First-principles data

Au₂NiPd₂Pt₃ (Fmm2) / MACE-MPA-0 (machine-learned potential) / formation enthalpy 0.04 eV atom⁻¹
HfSi₄Ti (F222) / PET-MAD-S 1.6 (machine-learned potential) / formation enthalpy -0.48 eV atom⁻¹
Cs₂F₆Ge (Fm3̄m), (110) slab, slab thickness = 6.5 Å / PBE / average nearest-neighbour interatomic distance 2.114 angstrom / distance between the top and bottom atomic planes of the slab 5.419 angstrom / shortest nearest-neighbor distance 1.824 angstrom
Fe₇NbTa₅ (R3m) / PBE / mean density of states in a window of roughly ±0.4 eV centred on EF 1.007 states/eV per atom / spin polarisation near the Fermi level -8.32 % / highest spin moment of any atom 1.446 μB
Ti2AlCu (P4/mmm) / PBEsol / mean density of states in a window of roughly ±0.4 eV centred on EF 0.933 states/eV per atom
As₂CoLi₂Mn (P4̄m2), Sn_As, dopant: Sn, 25% / PBE (remark: doubtful) / cell parameter a 3.858 angstrom / c-axis length 6.386 angstrom / average of the 9 shortest interatomic distances from the doping site 2.689 angstrom / change in average atomic volume 5.333 %
GeSiTi₂ (C2/m), (100) slab, slab thickness = 8.7 Å / r²SCAN+rVV10 (remark: doubtful: it includes the strain energy of another functional's geometry) / surface energy per unit area 1.30 J/m^2
Li2VAlO4 (Pmmn), (100) surface, 8.1 Å film / CHGNet 0.3.0 (machine-learned potential) / surface energy per unit area 0.40 J/m^2
C₆Si₅Zr (R3), V_Si⁰ (site 3 of 3), pure-element reservoirs, 24-atom supercell / revPBE (remark: doubtful: it includes the strain energy of another functional's geometry) / formation enthalpy 7.27 eV
O₄SiSn (P2₁) / PBEsol / me* 0.52 m_e
Ni₃Pd₂ (Immm) / MEAM (force field) / average volume per atom 12.6 Å³ per atom
AgAsCdS₃ (Cc) / r²SCAN+D3(BJ) (remark: doubtful: it includes the strain energy of another functional's geometry) / formation enthalpy -0.43 eV atom⁻¹
CuS₂ (Pa3̄) / MS2 / mean density of states in a window of roughly ±0.4 eV centred on EF 0.508 states/eV per atom
MoSe₂, P_Se in a sheet, dopant: P, 7.14% / PBE / calculated maximum gap around the Fermi energy 1.298 eV / calculated energy separation between the highest filled and lowest empty states 0.099 eV
FeMnPdSi, slab cut parallel to the (110) plane, thickness ≈ 8 Å, Cu substituted for the outermost Fe / r2SCAN / mean density of states in a window of roughly ±0.2 eV centred on EF 0.404 states/eV per atom / spin polarisation near the Fermi level 3.86 % / highest spin moment of any atom 4.055 μB
AsIn, slab cut parallel to the (110) plane, thickness ≈ 13 Å, Sb substituted for the outermost As / SCAN / IP 4.66 eV
Mg₂SSe (R3m), (112̄0) slab, slab thickness = 4.1 Å / r2SCAN / IP 6.79 eV
Pb₄S₂SeTe (C2/m) / PET-OMat-S (machine-learned potential) / formation enthalpy -0.50 eV atom⁻¹
YSc4N5 (C2/m) / PBEsol / formation enthalpy -2.01 eV atom⁻¹
GeHfSi₃Ti (C2) / PET-OMat-S (machine-learned potential) / average volume per atom 15.7 Å³ per atom
demicheleite-(Br) (BiBrS) (Pnma), Cd_Bi, substitution level 1/8 / r²SCAN+D3(BJ) / net μ_spin per cell 0.999 μB / highest spin moment of any atom 0.379 μB
Y2ScGaN4 (R3m), Ba substituting for Y (site 2 of 2), 1 in 8 / PBEsol / cell parameter a 3.317 angstrom / c-axis length 31.83 angstrom / average of the 6 shortest interatomic distances from the doping site 2.556 angstrom / change in average atomic volume 3.071 %
Cl₃CsMg (P6₃/mmc), (101̄0) slab, slab thickness = 6.2 Å / PBEsol / electron affinity 1.09 eV
MoTe₄W (C2/m) / HSE06@PBE / calculated energy band gap 1.16 eV
AlCl₄Cr₃O₄, ultrathin sheet / PBEsol / calculated maximum gap around the Fermi energy 0.856 eV / calculated energy separation between the highest filled and lowest empty states 0.856 eV
AlSb (F-43m), (110) surface, 6.6 Å film / PET-OMat-S (machine-learned potential) / surface energy per unit area 0.56 J/m^2
Al₂InN₅Sc₂ (C2/m) / PBE / shortest nearest-neighbor distance 2.069 angstrom
zincblende SZn, (110) slab, slab thickness = 15.1 Å / PBE / electron affinity 3.67 eV; vs experiment: electron affinity = 3.8 eV ((110) face, photoemission ionisation energy minus band gap)
rutile O₂Ru, (001) slab, slab thickness = 4.6 Å / LDA (remark: doubtful: it includes the strain energy of another functional's geometry) / surface energy per unit area 2.59 J/m^2
Ge₄Pb₂SiSn (Amm2), Sn_Pb⁰, pure-element reservoirs, 32-atom supercell / LDA (remark: doubtful: it includes the strain energy of another functional's geometry) / formation enthalpy -0.24 eV
CoSi₂, slab cut parallel to the (110) plane, thickness ≈ 10 Å, W substituted for the outermost Co / WC / mean density of states in a window of roughly ±0.2 eV centred on EF 0.494 states/eV per atom
SrCu2Sb2 (P4/nmm), (100) surface, 9.0 Å film / CHGNet 0.3.0 (machine-learned potential) / surface energy per unit area 0.31 J/m^2